Computed values

Crystal  Symmetry  Case  Method  V/N [Å³/atom]  expt.
Lu(IO3)(SO4)  P-1  -  r2SCAN+rVV10  14.2  -
NaOH·2H2O  Pmm2  -  r2SCAN+rVV10  8.1  -
Mn2FeTaO6  R3  -  r²SCAN  11.1  -
RbMn4P3  P4/mmm  -  r2SCAN+rVV10  20.1  -
MnVF6  R-3  -  GGA-PBE  14.4  -
Cu5Ti2I13  P1  -  r2SCAN+rVV10  30.9  -
antifluorite Na2Se  Fm-3m  -  r2SCAN+rVV10  25.6  volume 26.31 Å³/atom (diffraction)
GdTaB3  P2_1/m  -  GGA-PBE  12.2  -
CoO  Pbca  -  r2SCAN+U  12.5  CoO (Fm-3m): volume 9.68 Å³/atom (diffraction)
CsZnMoF6  Imma  -  r2SCAN+U  16.9  -
AgMg2AlS4  Pnma  -  HSEsol  22.0  -
NiFe2OsO6  R3  -  r²SCAN  10.2  -
V3CN  P1  -  r²SCAN  9.9  -
CeSiO4  I41/amd  no spin  GGA-PBE  13.0  CeSiO4 (I41/amd): volume 12.49 Å³/atom (diffraction)
Cs2ZnPdF6  I4/mmm  -  r2SCAN+rVV10  16.8  -
LiAlC  Pnma  -  r2SCAN+rVV10  10.0  -
Na2NiFeF7  Imma  -  r2SCAN+U  12.5  Na2NiFeF7 (Imm2): volume 12.67 Å³/atom (diffraction)
FeVO3  R3c  -  r2SCAN+rVV10  9.9  -
Rb5NaSe3  Amm2  -  r2SCAN+rVV10  34.8  -
Te3O8  C2  -  r²SCAN  13.3  -
chalcopyrite CuAlTe2  -  -  r²SCAN  27.4  -
W2HI5  Amm2  -  r2SCAN+U+rVV10  35.0  -
Nd2(O2)3  R-3c  -  r²SCAN  13.0  -
YbCuSi  P6_3/mmc  -  r²SCAN  18.7  volume 17.60 Å³/atom (diffraction)
LaCuS2  Pnma  -  GGA-PBE  23.6  LaCuS2 (P21/c): volume 20.86 Å³/atom (diffraction)
Li10Tl5Bi3Sb2  R-3m  -  GGA-PBE  22.6  -
IrSeBr  Pmn2_1  -  r2SCAN+rVV10  21.1  -
ZnV2O4  I4_1/a  -  r2SCAN+U  10.6  ZnV2O4 (Fd-3m): volume 10.62 Å³/atom (diffraction)
RbDyZnTe3  Cmcm  -  r²SCAN  35.0  -
ZnGe5As2  P-4m2  -  r2SCAN+rVV10  22.5  -
Li2Mn3F12  R-3  -  r2SCAN+U  10.8  -
CaAgBi  P6_3/mmc  -  r2SCAN+rVV10  26.7  -